First-principles data

* LaCu₂Ga₃ (space group P6/mmm): HSEsol computed electronic band gap 0.00 eV
* CdZn₃O₄ (space group Pmm2): DFT-PBEsol bulk modulus B0 133 GPa
* Cd2Zn3S3Se2 (space group R3m): DFT-PBEsol atomic volume 22.5 Å³/atom
* alpha-copper indium diselenide: DFT-r2SCAN atomic volume 24.6 Å³/atom [experiment: volume = 24.26 Å³/atom (diffraction)]
* delafossite LaCuO2 (space group R-3m): revPBE0 (remark: without LO-TO splitting) top zone-centre optical mode 633 1/cm [experiment: highest zone-centre phonon = 652 cm⁻¹ (3-layer polytype, powder, Raman)]
* YAu2Zn3 (space group P6/mmm): DFT-HSE06 computed electronic band gap 0.00 eV
* Pb2Zn2Se3Te (space group Cm): PET-OMAD-S (machine-learned potential) atomic volume 28.1 Å³/atom
* 27R-silicon carbide: DFT-PBEsol lowest q = 0 optical phonon frequency ν_opt (minus sign if imaginary) 98.39 1/cm, ⟨ε∞⟩ 7.191, static refractive index n(0) averaged over directions 2.682, optical birefringence (extraordinary minus ordinary) 0.054 [experiment: SiC (hexagonal (synthetic moissanite), P63mc): size of the birefringence = 0.043 (single crystal, at 589 nm); SiC (phase not stated): refractive index = 2.654; SiC (α): electronic permittivity = 6.7 (from n squared)]
* MgZnCdGe₃As₆ (space group P1): r2SCAN+SOC atomic volume 24.2 Å³/atom
* LaPt4Ag (space group F-43m): optB88-vdW atomic volume 19.0 Å³/atom
* Al₄NAsSb₂ (space group R3m): DFT-PBEsol heat of formation -0.10 eV/atom
* GaAlBiSb (space group Cc), +3% shear strain between [001] and [010]: DFT-r2SCAN (remark: without LO-TO splitting) top zone-centre optical mode 310 1/cm